Simulation summary

We ran DFT-PBE on the (10-10) surface of TiO in P-62m (15.6 Å film) and found that its average DOS within approximately ±0.2 eV of the Fermi level is 0.414 states/eV per atom.

Measurements on bulk NiSi (Pnma) find a band gap of 0 eV (a metal, no gap). When a (0 1 0)-oriented surface of nickel monosilicide (NiSi) in #59 (slab thickness = 11.4 Å) is calculated with r2SCAN+rVV10, the theoretical E_gap is 0.0 eV.

When a (0001)-oriented surface of Li₃Ga₂ in #166 (slab thickness = 18.4 Å) is calculated with r2SCAN+D3(BJ), the average DOS within approximately ±0.2 eV of the Fermi level is 0.328 states/eV per atom.

We ran MACE-MPA-0 (machine-learned potential) on neutral antisite germanium on the silicon sublattice (Ge_{Si}) (next to 1 Ge and 3 Sn) in ordered Sn₀.₂₅Ge₀.₃₇₅Si₀.₃₇₅ in #6 (supercell size: 32 atoms, reference: pure elements) and found that its formation enthalpy is -0.2 eV.